Simulation summary

1. SnGeSi (C2/m), -2.4% biaxial strain in the (100) plane, other dimensions held: r²SCAN (remark: without LO-TO splitting) ω_max(Γ) 466 cm⁻¹
2. Ti6AgSn2 (P-62m): r²SCAN average volume per atom 18 Å3/atom
3. SiO2 (I-42d): r²SCAN ΔEf -3.0 eV per atom; vs observed: SiO2 (alpha quartz, P3121): formation enthalpy = -910.7 kJ/mol, or -3.146 eV/atom (single crystal, 298.15 K)
4. Hf2CCd (R3m): LDA computed bandgap 0.0 eV
5. scandium tin tantalum oxide ScSn2TaO6 (Amm2): LDA average volume per atom 13 Å3/atom
6. HfRhPtAl (I-4m2): optB86b-vdW average volume per atom 16 Å3/atom
7. B2NP (Pmn21), -0.75% uniaxial strain along [010]: r²SCAN longest N–neighbour distance in the first coordination sphere 1.722 angstrom, average strain perpendicular to the loading direction 0.108 %
8. LuVN2 (P63/mmc): HISS average volume per atom 10 Å3/atom
9. Be5Sc (P6/mmm): PET-OMAD-S (machine-learned potential) average volume per atom 10 Å3/atom
10. In2CdSiAs3P (Cm): r²SCAN electron effective mass m* 0.06 m₀
11. Rb2SeCl4I2 (I4/mmm): PBEsol total (electronic + ionic) dielectric constant 12
12. Sn3S2Se4 (P-3m1), +4.5% biaxial strain in the (0001) plane, other dimensions held: HSE06+D3 (remark: without LO-TO splitting) ω_max(Γ) 302 cm⁻¹
13. rubidium sodium iridium oxide Rb2NaIrO6 (Fm-3m): HSE06 computed bandgap 1.3 eV
14. SnI3 (C2/m): SOGGA11-X computed minimum direct band gap 4.126 eV
15. Ba3GeN (Pm-3m), on the lattice of Ba3SnN: HSE06 computed bandgap 0.0 eV
16. Zr-Pt-Cu compound ZrPtCu2 (Cmcm): HISS computed bandgap 0.0 eV
17. potassium gallium bromide K4GaBr5 (I4), +2% biaxial strain in the (001) plane: r²SCAN (remark: without LO-TO splitting) ω_max(Γ) 130 cm⁻¹
18. lithium silver gold selenide Li4AgAu3Se4 (C2/m): PBEsol aggregate shear-wave velocity VS 0.945 km/s, Debye temperature (elastic) 115.3 K
19. In3P2As (P-3m1), +1% uniaxial strain along [0001]: optB88-vdW DOS within ~0.2 eV of EF 0.518 states/eV per atom
20. Ruddlesden–Popper antiperovskite Li7O2Br3: HSE06 computed bandgap 6.0 eV
21. Sn2ZrSSe5 (P3m1): MS-PBEl (remark: doubtful: it includes the strain energy of another functional's geometry) ΔEf -0.7 eV per atom
22. Sn2Pb2SSe3 (Pmm2): WC average volume per atom 27 Å3/atom
23. ZrSiC2 (Pmn21): BEEF-vdW ΔEf -0.2 eV per atom
24. GaAl2P2Sb (I-4m2), at 3 GPa: r²SCAN (V − V0)/V0 -3.614 %
25. Ta-Ga compound Ta8Ga (I4/mmm): r²SCAN average volume per atom 18 Å3/atom
26. Ta-Nb-Au compound TaNb2Au6 (R-3m): r²SCAN average volume per atom 17 Å3/atom
27. Co3NiMn4 (Im-3m): HSEsol net magnetization 2.5 Bohr magnetons per atom
28. NbTa3C2N2 (Pmm2): PBEsol B0 327 GPa
29. strontium gallium thallium sulfide SrGaTlS4 (P4/nbm): PBEsol electron effective mass m* 0.30 m₀
30. lanthanum gold indium oxide LaAu2InO4 (P-3m1): r²SCAN+D3(BJ)-ATM computed bandgap 0.7 eV
31. dolomite CaMgC2O6 (R-3): PET-OMAD-S (machine-learned potential) average volume per atom 11 Å3/atom; vs observed: volume = 10.71 Å³/atom (diffraction)
32. gold difluoride (Cmce): HSE06+D3(BJ) computed bandgap 0.0 eV